Calculated properties

Q: What does PBEsol give for Ca4Po3Te (space group Pm-3m) (+3.6% biaxial strain in the (001) plane, other dimensions held)?
A: The minimum optical phonon frequency ω_min at the Γ point (imaginary modes negative) is 38.34 cm^-1, the ⟨ε∞⟩ is 7.475 and the mean long-wavelength refractive index is 2.734.

Task: estimate the MACE-MPA-0 (machine-learned potential) result for B5N2P2As (space group No. 44) (remark: doubtful: it relaxed to a cell whose proportions differ from the given one's by over 8%).
Answer: cell volume per atom 9.5 Å³ per atom

Task: estimate the r2SCAN+D3(BJ) result for CuAgTe4O10 (space group No. 2).
Answer: cell volume per atom 14.5 Å³ per atom

Task: estimate the vdW-DF result for Pd5SnSi (space group P4/mmm).
Answer: electronic density of states near the Fermi level (within about 0.2 eV) 0.176 states/eV per atom

Task: estimate the MACE-MPA-0 (machine-learned potential) result for ZnCrF6 (space group No. 148) (uniaxially strained by +2.4% along [0001], zero transverse strain).
Answer: strain-induced change in total energy 1.997 meV atom⁻¹ and σ (uniaxial, tension positive) 1.983 GPa

Q: What does HSE06 give for PdAu2In (space group I-4m2)?
A: The polycrystalline P-wave velocity is 3.398 km/s, the polycrystalline shear wave velocity is 1.269 km/s and the Debye temperature derived from elastic moduli is 165.1 K.

Q: What does MACE-MPA-0 (machine-learned potential) give for Ti2VMoN2 (space group No. 44) (-2% uniaxial strain parallel to [001])?
A: The strain-induced change in total energy is 1.594 meV atom⁻¹ and the σ (uniaxial, tension positive) is -2.147 GPa.

Q: What does PBEsol give for YCuOSe (space group No. 129)?
A: The ΔEf is -2.02 eV per atom.

Q: What does PBEsol give for CdHg4Se3Te2 (space group No. 44) ((001) in-plane biaxial strain of +0.8%) (remark: without LO-TO splitting)?
A: The ω_max(Γ) is 168 cm^-1.

Task: estimate the PBEsol result for niobium monosulfide (NbS) (space group No. 187) ((10-10) in-plane biaxial strain of +2%) (remark: without LO-TO splitting).
Answer: ω_max(Γ) 352 cm^-1

Task: estimate the BLYP result for cubic BaFeO3 (space group No. 221).
Answer: net magnetization 0.74 μB per atom
Measurements on it find a saturation moment per atom of 0.7 μB (cubic perovskite, powder, in a saturating field, magnetisation).

Q: What does optB88-vdW give for alpha-PbO (space group P4/nmm) (+3% biaxial strain in the (110) plane)?
A: The minimum optical phonon frequency ω_min at the Γ point (imaginary modes negative) is 76.23 cm^-1.